Computed values

| Compound | Space group | System | observed | Method | Remark | Ionization energy [eV] |
|---|---|---|---|---|---|---|
| alpha′-digallium trisulfide | Cc, no. 9 | (010)-oriented surface, 6.6 Å film | - | HSE06@PBE | - | 6.82 |
| Sc4SSe3Te2 | - | two-dimensional structure | - | r2SCAN | - | 5.81 |
| LuNbO4 (lutetium orthoniobate) | I41/amd, no. 141 | (110)-oriented surface, 5.0 Å film | - | r2SCAN | - | 7.74 |
| Ga3AlAs4 | P3m1, no. 156 | (11-20)-oriented surface, 4.0 Å film | - | LDA | - | 5.62 |
| hexagonal Na3Sb | P63/mmc | (0001) surface, 14.2 Å film | Na3Sb (P63/mmc): ionisation energy 3.1 eV (film, photoelectric threshold energy, photoemission threshold) | r2SCAN | - | 2.90 |
| Re3S4Cl | P-1, no. 2 | two-dimensional structure, 2 layers | - | PBE+D3(BJ) | - | 6.68 |
| C | Ia-3 | (001) surface, 4.5 Å film, hydrogen-capped | - | PBEsol | - | 3.90 |
| alpha-lithium metagallate | R-3m, no. 166 | (11-20)-oriented surface, 5.8 Å film | - | PBEsol | - | 5.94 |
| BiSbTe3 | P2/m, no. 10 | two-dimensional structure, 2 layers | - | HSE06@PBE | - | 4.84 |
| InS (indium(II) sulfide) | P63/mmc, no. 194 | two-dimensional structure, 3 layers | - | LDA | - | 6.13 |
| Mg4ZnO5 | I4/m, no. 87 | (110)-oriented surface, 18.9 Å film | - | PBE | - | 4.73 |
| GaAlO3 | R-3 | (0001) surface, 17.7 Å film | - | HSE06@PBE | - | 7.93 |
| CdZn2O3 | P3m1 | (11-20) surface, 8.4 Å film | - | PBEsol+D3 | - | 5.72 |
| InSb3Se4Te2 | - | sheet | - | PBE | doubtful | 5.33 |
| ScAlO3 | R3c | (11-20) surface, 5.1 Å film | - | r²SCAN+D3(BJ) | - | 6.72 |
| Sb2Se3 (diantimony triselenide) | Pnma, no. 62 | two-dimensional structure, 2 layers | Sb2Se3 (orthorhombic, Pbnm setting, Pnma): ionisation energy 5.13 eV ((100) face, XPS valence band edge and secondary electron cut-off) | r²SCAN+D3(BJ) | - | 5.13 |
| B2NP | - | (11-20) slab, about 7 Å thick (on the ordered crystal's own axes) | - | PBEsol+D3 | - | 4.93 |
| Ruddlesden-Popper dibarium stannate | - | (001)-oriented surface, 13.2 Å film | - | HSE06@PBE | - | 5.00 |
| Zn2STe | P3m1 | (11-20) surface, 6.1 Å film | - | HSE06@PBE | - | 6.16 |
| Sb2S3 | R-3m | sheet, 3 layers | - | PBEsol+D3(BJ) | - | 5.55 |
| Zn2SSe | Pmc21, no. 26 | (010)-oriented surface, 20.2 Å film | - | PBE0@PBE | - | 6.76 |
| WSTe | P-3m1, no. 164 | two-dimensional structure, 2 layers | - | PW91 | - | 5.72 |
| WSSe | - | neutral sulfur vacancy defect in a sheet, 36-atom cell | - | PBEsol | doubtful | 5.08 |
| Zn5S2Se2Te | Imm2, no. 44 | (100)-oriented surface, 6.0 Å film | - | r²SCAN+D3(BJ) | - | 5.38 |